| Compound | Space group | experiment | Functional | Remark | Calculated band gap Eg [eV] |
|---|---|---|---|---|---|
| Be₄PO₂N₃ | #36 | - | HSE | - | 7.23 |
| Tl2HgTe2 | Pbam | - | HSE | - | 0.30 |
| Cs2NaAlF6 | Fm-3m | - | HSE | - | 9.20 |
| RbAuS | #63 | - | HSE | - | 2.91 |
| TaMn6Ir6 | Cmmm | - | r²SCAN | - | 0.00 |
| CsCu3S2 | P-3m1 | - | HSEsol | - | 2.61 |
| Bi₃SBr₇ | #156 | - | HSE | - | 2.96 |
| ReSeS | P-1 | ReSeS (alloy, P-1): optical gap 1.39 eV (exciton peak in optical absorption) | HSE | - | 1.75 |
| Mg2Ni4GaBi | P4/mmm | - | r²SCAN | - | 0.00 |
| LiF | P42/mnm | LiF (Fm-3m): band gap 13.6 eV (direct, at zone centre) | HSE | - | 9.84 |
| Be11SiB2C4 | P-4m2 | - | r²SCAN | - | 0.72 |
| Sr₂CrNbO₆ | #87 | Sr2CrNbO6 (Fm-3m): band gap 2.36 eV (diffuse reflectance) | r²SCAN+rVV10 | - | 1.65 |
| PbSc₂O₄ | #63 | - | r²SCAN+rVV10 | - | 2.68 |
| MoSi₂O₅(AsO₄) | #37 | - | HSE | - | 3.02 |
| Li2Ba2TeO6 | R-3m | - | an optimally tuned hybrid with spin-orbit coupling | - | 5.75 |
| Rb₂ScInCl₆ | #225 | - | DD-r²SCANH with spin-orbit coupling | - | 4.55 |
| Na2RuNbO6 | C2/m | - | r²SCAN | - | 0.00 |
| Pr₂SnS₅ | #55 | - | HSE | 4f levels left out | 0.57 |
| CsPr₂Ag₃Te₅ | #63 | - | HSE | 4f levels left out | 1.53 |
| Ge(OH)₂ | #164 | - | HSE | - | 1.57 |
| wurtzite-derived cadmium germanium nitride | - | - | an optimally tuned hybrid with spin-orbit coupling | - | 2.38 |
| MoZn₇ | #225 | - | r²SCAN | - | 0.00 |
| CsAlI₄ (cesium tetraiodoaluminate) | #14 | - | HSEsol | - | 4.72 |
| LiTi2N3 | Cmcm | - | GGA-PBE | - | 0.00 |